{"compound": "YZnAsO", "space_group": "P4/nmm", "measured": "band gap 1.9 eV (optical)", "method": "HSE06", "calculated direct band gap [eV]": 1.81}